Experiment gives unstrained Au (Fm-3m) a density of 19290 kg/m³ (293 K, pure). With DFT-PBEsol, we obtain for 4H-gold (No. 194) (-0.75% [0001] uniaxial strain) a lattice constant a of 2.898 Å, a lattice constant c of 9.502 Å, a density of 18.93 g/cm³, a mean distance to the nearest neighbour of 2.898 Å, a shortest distance from Au to its first shell of neighbours of 2.898 Å and a longest distance from Au to its first shell of neighbours of 2.906 Å.
With DFT-PBEsol, we obtain for CdZnGa4O8 (F-43m) a lattice constant a of 8.494 Å, a density of 6.338 g/cm³, a mean distance to the nearest neighbour of 2.002 Å, a shortest distance from Ga to its first shell of neighbours of 1.984 Å and a longest distance from Ga to its first shell of neighbours of 2.029 Å.
Calculations on a 2D sheet of molybdenum disulphide (MoS$_2$) with RPBE yield a hole mass (harmonic mean over directions) of 2.179 m_e.
Calculations on hexagonal Ni$_2$SnBi (No. 187) with DFT-PBEsol yield a density of states within about 0.2 eV of the Fermi level of 0.543 states/eV per atom, a Drude plasma energy (mean over directions) of 6.001 eV, a Drude plasma energy (in the basal plane) of 6.565 eV, a Drude plasma energy (along c) of 4.673 eV, a resistivity times mean free path, ρλ (mean over directions) of 9.840 10⁻¹⁶ Ω m² and a resistivity times mean free path, ρλ (in the basal plane) of 8.265 10⁻¹⁶ Ω m².
Calculations on DyPtBi (F-43m) (-0.5% biaxial strain in the (001) plane) with AM05+U (remark: doubtful: the cells may be in different spin or electronic states, so their differences needn't come from the stated change) yield a net magnetic moment of 1.6 μB/atom.
With MACE-MPA-0 (machine-learned potential), we obtain for Eu3CdO4 (Pm-3m) a longitudinal speed of sound in a polycrystal of 4.533 km/s, a transverse speed of sound in a polycrystal of 2.590 km/s and an elastic Debye temperature of 341.6 K.
With PET-OMat-S (machine-learned potential), we obtain for hexagonal Ta$_2$Nb$_3$N$_5$ (No. 187) (remark: without LO-TO splitting) a highest zone-center phonon frequency of 642 cm-1.
With RPBE+D3, we obtain for CaCdZnTe3 (P3m1) a hole mass (harmonic mean over directions) of 0.459 m_e.
In the lab, unstrained CsI (CsCl type, Pm-3m) shows an electron mass of 0.96 m_e (polaron mass). Calculations on cubic cesium iodide (CsI) (No. 225) ((001)-plane biaxial strain: +1.5%) with DFT-PBE yield a mean electron effective mass of 0.35 m_e.
With LDA+U, we obtain for tetragonal Nd$_2$MnO$_4$ (No. 139) (with the lattice vectors of Nd$_2$CuO$_4$) (remark: doubtful: the cells may be in different spin or electronic states, so their differences needn't come from the stated change) a density of states within about 0.2 eV of the Fermi level of 1.617 states/eV per atom, a spin polarisation near the Fermi level of 44.65 % and a largest spin moment on one atom of 3.411 μB.
Calculations on orthorhombic ZrTiH$_2$ (No. 47) (+3% uniaxial deformation along [010], cell otherwise fixed) with RPBE yield a calculated band gap of 0.0 eV.
Calculations on tetragonal Ge$_2$CO$_2$ (No. 119) with PBE0 yield a calculated band gap of 3.5 eV.
With r²SCAN+rVV10, we obtain for hexagonal WReSe$_4$ (No. 187) a net magnetic moment of 0.2 μB/atom.
Calculations on hexagonal ZrMoTe$_4$ (No. 187) ((0001)-plane biaxial strain: +4.5%) with rev-vdW-DF2 yield a lattice constant a of 3.880 Å, a lattice constant c of 13.63 Å, a density of 6.519 g/cm³, a mean distance to the nearest neighbour of 2.865 Å, a shortest distance from Mo to its first shell of neighbours of 2.813 Å and a longest distance from Mo to its first shell of neighbours of 2.813 Å.
With DFT-PBEsol, we obtain for orthorhombic zirconium cobalt hydride (ZrCoH$_3$) (No. 63) a volume of 8 Å³/atom.
With PET-MAD-S 1.6 (machine-learned potential), we obtain for orthorhombic PtNiSi$_2$ (No. 31) a volume of 14 Å³/atom.
Calculations on rhombohedral Cd$_2$Zn$_2$S$_3$Se (No. 160) (+3% [0001] uniaxial strain) with DFT (r2SCAN) yield a mean transverse strain of -0.882 %.
Experimentally, YbSe (Fm-3m) has a volume of 26.09 Å³/atom (diffraction). Calculations on rock-salt YbSe (Fm-3m) with DFT-PBE (remark: doubtful) yield a volume of 26 Å³/atom.
Calculations on Ga3Al3NAs5 (Pm) (+2.4% uniaxial strain along [001], other dimensions held) with GFN1-xTB (tight binding) yield an energy relative to the unstrained cell of 4.392 meV/atom and a uniaxial stress, positive in tension of 2.753 GPa.
With PBE+D3(BJ), we obtain for hexagonal BiVS$_4$ (No. 187) (-1.2% [1-100] uniaxial strain) a volume of 20 Å³/atom.
With MACE-MPA-0 (machine-learned potential), we obtain for orthorhombic RbLiTa$_2$O$_6$ (No. 25) a lowest optical phonon at the zone centre (negative if imaginary) of 71.96 cm⁻¹.
With Stillinger-Weber (force field), we obtain for trigonal Zn$_2$STe (No. 156) ((11-20)-plane biaxial strain: -2.25%) a volume of 24 Å³/atom.
Calculations on YGaAl2N4 (P-42m) (on the lattice of ScGaAl2N4) with DFT-PBEsol yield a lowest optical phonon at the zone centre (negative if imaginary) of 166.6 cm⁻¹ and a mean electronic relative permittivity of 5.936.
With DFT-PBE, we obtain for orthorhombic ZrMoCu$_6$ (No. 25) a volume of 14 Å³/atom.